DFT results

PBE+D3 gives crocoite (lead chromate) (remark: D3 may have made this false) an isotropic shear modulus of 19.6 GPa, an isotropic Young's modulus of 50.9 GPa, an isotropic Poisson's ratio of 0.300, an elastic constant C11 of 91.3 GPa, an elastic constant C12 of 14.7 GPa and an elastic constant C13 of 27.9 GPa. BLYP predicts that B2 MgAg has an elastic constant C33 of 72.3 GPa, an elastic constant C44 of 37.4 GPa and an elastic constant C66 of 37.4 GPa. In the lab, it shows a C44 of 47.55 GPa (single crystal, 300 K, ultrasonic pulse-echo). revTPSS gives double perovskite barium zinc tungstate a volume of 13.4 Å³ per atom. As measured, Ba2ZnWO6 (Fm-3m) has a volume of 13.37 Å³/atom (diffraction). BLYP predicts that 2H-tin(IV) sulfide (remark: it relaxed far from the starting structure; the highest of several in any direction) has a LO phonon at Γ of 320 cm⁻¹. r2SCAN predicts that B2 TiOs (space group Pm-3m) has a formation energy of -0.81 eV per atom. rVV10 gives cubic Laves phase cerium dialuminide a formation energy of -0.47 eV per atom. Experimentally, CeAl2 (Fd-3m) has a formation enthalpy of -39 kcal/mol (298 K). optB86b-vdW predicts that tetragonal lithium hydroxide (space group P4/nmm) has a lattice constant a of 3.536 Å and a lattice constant c of 4.268 Å. When it is measured, a = 3.56, c = 4.34 Å (tetragonal). r2SCAN+U, Reuss's bound, as under hydrostatic pressure gives huntite-type gadolinium iron borate a bulk modulus of 172 GPa.